Al$_3$BiAsSb (P3m1) / PET-OMat-S (machine-learned potential) / lowest optical phonon at the zone centre (negative if imaginary) 38.73 cm⁻¹
ThRu$_2$Ge$_2$ (I4/mmm) / PET-OMat-S (machine-learned potential) / formation energy -0.67 eV/atom
SnSi4C5 (I-4) / DFT-PBEsol / hole mass (harmonic mean over directions) 0.477 m_e / shear modulus (Hill average) 159.9 GPa / Young's modulus (Hill average) 379.6 GPa / elastic constant C11 382.3 GPa / elastic constant C12 93.12 GPa
InAlSe3 (P63/mmc) / DFT (LDA) / volume 23.5 Å³/atom
Sc$_2$Cd$_3$SnO$_8$ (Cm) / DFT-r2SCAN / hole mass (harmonic mean over directions) 3.525 m_e
GePbCSn (R3m) / DFT-r2SCAN / formation energy 0.76 eV/atom
CsLiMoO4 (F-43m) / r²SCAN0 / calculated band gap 7.02 eV [measured: optical gap = 4.2 eV (single crystal, optical absorption edge)]
TiTaWSi$_6$ (P2), under uniaxial strain of -1.5% in the [001] direction / PET-OMat-S (machine-learned potential) / energy relative to the unstrained cell 3.376 meV/atom / uniaxial stress, positive in tension -5.223 GPa
ordered In$_{0.75}$Ga$_{0.25}$AlO$_3$ (R3), at p = 10 GPa / DFT-PBE / hole mass (harmonic mean over directions) 3.572 m_e
CrNbTe$_4$, nanosheet / DFT-HSE06 / magnetic moment 0.48 μB/atom
W2MoCrN4 (P-3m1), +1.5% uniaxial strain along [11-20], other dimensions held / DFT (LDA) (remark: doubtful) / density of states within about 0.2 eV of the Fermi level 0.455 states/eV per atom / energy relative to the unstrained cell 4.681 meV/atom / uniaxial stress, positive in tension 10.16 GPa
ordered GeS$_{0.25}$Se$_{0.75}$ (Pm), under uniaxial strain of +2% in the [100] direction, other dimensions fixed / DFT-PBEsol / calculated band gap 0.83 eV [measured: GeS0.25Se0.75 (alloy, Pnma): band gap = 1.27 eV (nanostructure, diffuse reflectance)]
BaSrFeBiO$_6$ (F-43m), biaxially strained by +1.2% in the (001) plane / MACE-MPA-0 (machine-learned potential) (remark: not the ground state) / energy relative to the unstrained cell 2.724 meV/atom / mean in-plane stress, positive in tension 2.504 GPa
half-Heusler TaFeSb (F-43m) / DFT-PBE / electron effective mass 0.35 m_e
NbSTe (P-6m2) / PBE+D3(BJ) / formation energy -0.77 eV/atom
ordered Sr$_{0.5}$Ca$_{0.5}$ (Pm-3m) / PET-OMat-S (machine-learned potential) / volume 47.6 Å³/atom
ScNbP2I2 (Pm) / PBE+D3(BJ) / formation energy -0.75 eV/atom
Cu$_2$AlSe$_2$ (I4/mmm) / PET-OMat-S (machine-learned potential) / lowest optical phonon at the zone centre (negative if imaginary) -93.00 cm⁻¹
T′-phase praseodymium cuprate, at p = 10 GPa / DFT-PBE / calculated band gap 0.00 eV
CdZnSn2O6 (R3) / DFT-PBEsol / formation energy -1.54 eV/atom
ordered WS$_{1.75}$Se$_{0.25}$ (P3m1), under uniaxial strain of -1% in the [11-20] direction / DFT-r2SCAN (remark: doubtful) / electron effective mass 0.57 m_e
2H-WSSe / r²SCAN+D3(BJ) / calculated smallest direct gap 1.767 eV [measured: WSSe (alloy, P63/mmc): optical gap = 1.77 eV (1 layer, micro-photoluminescence peak)]
TiTaCo$_6$ (P4/mmm), under uniaxial strain of +2% in the [100] direction / EAM (force field) / energy relative to the unstrained cell 1.622 meV/atom / uniaxial stress, positive in tension 2.106 GPa
rock-salt indium nitride / DFT-r2SCAN / bulk modulus 189 GPa [measured: bulk modulus = 170 GPa]